Calculated properties

[HSE06+D3(BJ)] SnGaCaH (P3m1): computed energy gap = 0.67 eV
[HSE06@PBE] Sr₄TeO₃ (Pm3̄m): computed energy gap = 3.54 eV
[WC] fcc Ca (Fm3̄m), at a pressure of 1.5 GPa: computed energy gap = 0.00 eV; vs observed: Ca (Fm-3m) at ambient pressure: band gap = 0 eV (a metal, no gap)
[r²SCAN] Zn₂CaP₂ (P3̄m1): computed energy gap = 1.13 eV
[HSE] InSc₂N₃ (Immm): computed energy gap = 2.25 eV
[HSE] GeSi₃ (P3m1), (0001) plane strained biaxially by +1.6%: computed energy gap = 1.14 eV
[r2SCAN+rVV10] InNi₃N (Pm3̄m): computed energy gap = 0.00 eV
[HSE03] rutile SnO2 (P42/mnm), -1% biaxial strain in the (001) plane: computed energy gap = 2.60 eV; vs observed: unstrained SnO2 (rutile, P42/mnm): band gap = 3.8 eV (powder, UV-vis-NIR diffuse reflectance)
[PBE0@PBE] CaGeN₂ (R3̄m): computed energy gap = 2.56 eV
[HSE] rock-salt AgBr, at a pressure of 4 GPa: computed energy gap = 1.86 eV; vs observed: AgBr (NaCl structure, Fm-3m) at ambient pressure: band gap = 2.68 eV (indirect, at low temperature)
[PBEsol0] SnNiZr half-Heusler: computed energy gap = 1.22 eV; vs observed: band gap = 0.5 eV (half-Heusler, single crystal, angle-resolved photoemission spectroscopy)
[PBEsol+D3(BJ)] PbCs₂Cl₆ (Fm3̄m), +2.4% (001) biaxial strain, out-of-plane dimension fixed: computed energy gap = 1.35 eV
[GW (G0W0 from PBE)] AlBAs2 (P3m1): computed energy gap = 0.78 eV
[HSE] ZnPb₂Te₃ (P3̄m1): computed energy gap = 0.00 eV
[r2SCAN+rVV10] Al₂InN₃ (P3m1), (0001) plane strained biaxially by -1.5%: computed energy gap = 1.50 eV
[r²SCAN] Ga₂Y (P6/mmm), at a pressure of 4 GPa: computed energy gap = 0.00 eV; vs observed: Ga2Y (C32, P6/mmm) at ambient pressure: band gap = 0 eV (a metal, no gap)
[GLLB-SC] Bi₂Mg₂Ba (P3̄m1): computed energy gap = 1.56 eV
[GGA-PBEsol] hexagonal La2O3 (P-3m1): computed energy gap = 3.79 eV; vs observed: band gap = 5.4 eV
[PBE0@PBE] 2H-ZnS: computed energy gap = 4.22 eV; vs observed: band gap = 3.91 eV (2H, 2 K, gap at Gamma)
[DFT-LDA] AlTi₂C MAX phase, constrained to the Ti₂GaC lattice: computed energy gap = 0.00 eV; vs observed: unstrained AlTi2C (MAX phase, P63/mmc): band gap = 0 eV (a metal, no gap)
[GGA-PBEsol] In2AlAs3 (P3m1), on the lattice of In2AlSb3: computed energy gap = 0.00 eV
[HSE] PtHfSi (Pnma): computed energy gap = 0.00 eV
[HSE06@PBE] rhombohedral perovskite NbKO₃, -2.25% (0001) biaxial strain, out-of-plane dimension fixed: computed energy gap = 3.80 eV
[PBE0] PbCdS₂ (P4̄m2): computed energy gap = 2.43 eV
[HSE] ZnNaAs (P4/nmm): computed energy gap = 1.25 eV
[HSE06@PBE] Zn₂SSe (P3m1), (0001) plane strained biaxially by -1%: computed energy gap = 2.64 eV
[HSE06@PBE] AlBP₂ (P3m1): computed energy gap = 1.09 eV
[r2SCAN+D4] AgBiS2 (R-3m): computed energy gap = 0.70 eV; vs observed: AgBiS2 (alloy, Fm-3m): band gap = 0.79 eV (photothermal deflection spectroscopy)
[GGA-PBEsol] OsS₂ (Pa3̄), constrained to the FeS₂ lattice: computed energy gap = 0.00 eV; vs observed: unstrained OsS2 (pyrite, Pa-3): optical gap = 2.0 eV (polycrystal)
[TPSS] magnesite (MgCO₃), (0001) plane strained biaxially by +0.5%: computed energy gap = 5.25 eV
[GGA-PBEsol] Au₃CuSc₄ (Im3̄m): computed energy gap = 0.00 eV
[GGA-PBE] W₃Ta (Pm3̄m), constrained to the TaCo₃ lattice: computed energy gap = 0.00 eV